First-principles data

* SrPd₄Ag in F4̄3m, no. 216: GAM mean atomic volume 20 Å3/atom
* Ag₂NiCu in P4/mmm, no. 123: r2SCAN+rVV10 mean atomic volume 14 Å3/atom
* Mg₃BN₃ in P4/mmm, no. 123, +2% equibiaxial strain in (001): LDA mean atomic volume 11 Å3/atom; vs experimental value: unstrained Mg3BN3 (P63/mmc): volume = 12.46 Å³/atom (diffraction)
* zinc-blende MgSe in F-43m: PBEsol mean atomic volume 26 Å3/atom